Calculated properties

Compound, Space group, Case, Theory, Theoretical width of the largest electronic gap close to E_F [eV], Theoretical energy of the lowest unoccupied state relative to the highest occupied state [eV], lab value
Zn2CdMgSe4, P3m1, -, HISS, 2.527, 2.527, -
zircon-type yttrium vanadate, -, "iridium on the yttrium site, site fraction 1/6", MGGAC, 2.218, 2.218, "undoped YVO4 (zircon, I41/amd): band gap = 3.8 eV (single crystal, optical absorption and reflectance)"
Zn2SnGeN4, I-4, "Ga substituting for Ge, 1 in 5", PBEsol+D3(BJ), 0.732, 0.000, -
cubic zinc telluride, -, "gallium on the zinc site, 12.5% Ga doping", HSE06 hybrid DFT, 0.907, 0.000, "undoped ZnTe (sphalerite, F-43m): band gap = 2.2 eV"